Al₃GaP₂Sb₂ (space group P4̄m2), ε_[001] = +1%, uniaxial / HSE06 / computed smallest direct gap: 1.475 eV
4H-ZnS, under 7.5 GPa pressure / PBEsol+D3(BJ) / computed smallest direct gap: 2.388 eV [experimental value: ZnS (4H, P63mc) at ambient pressure: band gap 3.85 eV]
LuLiC₂O₆ (space group R3̄), ε_[0001] = +0.8%, uniaxial / WC / computed smallest direct gap: 4.899 eV
IrSF (space group P3m1) / rVV10 / computed smallest direct gap: 1.821 eV
Zn₂Mg₅O₇ (space group I4/mmm) / mBJ / computed smallest direct gap: 5.655 eV
Al₂Ga₂As₃Sb (space group C2), -3% (001) biaxial strain / optB86b-vdW / computed smallest direct gap: 0.710 eV
CaSrNCl (space group R3m) / HSE06 / computed smallest direct gap: 3.184 eV
ScBiSbInO6 (space group R3), at 2 GPa / PBEsol / computed smallest direct gap: 2.852 eV
zircon-type ScVO4 (space group I41/amd) / LDA / computed smallest direct gap: 2.639 eV [experimental value: optical gap 3.49 eV (77 K, lowest band of the luminescence excitation spectrum)]
GaAuTe₂ (space group P1), +1% (001) biaxial strain / M08-SO / computed smallest direct gap: 2.932 eV
GaSc₃O₆ (space group Cmc2₁), under 12 GPa pressure / HSE06 / computed smallest direct gap: 5.990 eV
NbScO₄ (space group Cmc2₁), +1.6% (001) biaxial strain / HSE06 / computed smallest direct gap: 4.411 eV / energy relative to the unstrained cell: 5.765 meV/atom / mean in-plane stress, positive in tension: 4.460 GPa [experimental value: unstrained NbScO4 (monoclinic wolframite-type, P2/c): band gap 4.8 eV (powder, UV-vis diffuse reflectance)]
AlScCs₂Te₄ (space group C2), +3% (001) biaxial strain / PBEsol / computed smallest direct gap: 1.945 eV
HgNa₂Se₂ (space group I4/mmm) / GW (G0W0 from r²SCAN) / computed smallest direct gap: 3.165 eV
tetragonal InAgSe₂, -4.5% strain along [110], no Poisson relaxation / HSE03 / computed smallest direct gap: 0.854 eV [experimental value: unstrained InAgSe2 (I-42d): band gap 1.18 eV]
Mg2Pb2SSe3 (space group P3m1) / PBE0 / computed smallest direct gap: 2.919 eV
HfTi2GeO8 (space group P2/m) / DD-r²SCANH / computed smallest direct gap: 3.711 eV
Si3Ge2Sn (space group I-4m2), -1.2% uniaxial strain along [001] / revM06 / computed smallest direct gap: 1.893 eV
TiSi₂C₃ (space group P3m1) / TM / computed smallest direct gap: 1.238 eV
LaCsSTe (space group R3m) / WC / computed smallest direct gap: 1.959 eV
Al₂CuAgO₄ (space group P6̄m2), -1.2% (0001) biaxial strain / M06-SX / computed smallest direct gap: 3.860 eV
Ti₂ScKO₆ (space group Imm2) / r2SCAN / computed smallest direct gap: 2.776 eV
HfSn3O8 (space group Pmmm) / HSE06 / computed smallest direct gap: 3.409 eV
ScZn2SbO6 (space group R3), +2.4% uniaxial strain along [0001] / DD-RSH-CAM / computed smallest direct gap: 5.837 eV
BaScSiF (space group P4/nmm) / evGW0@PBEsol / computed smallest direct gap: 1.808 eV
ordered Sn₀.₇₅Ge₀.₂₅O₂ (space group Immm) / AM05 / computed smallest direct gap: 1.077 eV
Mg₄Hg₂SeTe₅ (space group P3m1), ε_[112̄0] = +0.8%, uniaxial / evGW@r²SCAN / computed smallest direct gap: 0.841 eV
Cu2CdSnSeTe3 (space group Cm) / HSE06 / computed smallest direct gap: 0.675 eV
Rb2NaLiTe2 (space group P-4m2) / DSH / computed smallest direct gap: 3.825 eV
ZnHgMgS₃ (space group Cm) / r²SCAN+D3(BJ) / computed smallest direct gap: 1.815 eV
ZrBi₂SrO₆ (space group R3), under 4 GPa pressure / r²SCAN+D3(BJ) / computed smallest direct gap: 3.535 eV
zincblende CdS (space group F4̄3m), ε_[111] = +0.75%, uniaxial / GW (G0W0 from HSE06) / computed smallest direct gap: 2.474 eV [experimental value: unstrained CdS (sphalerite, F-43m): band gap 2.42 eV (298 K)]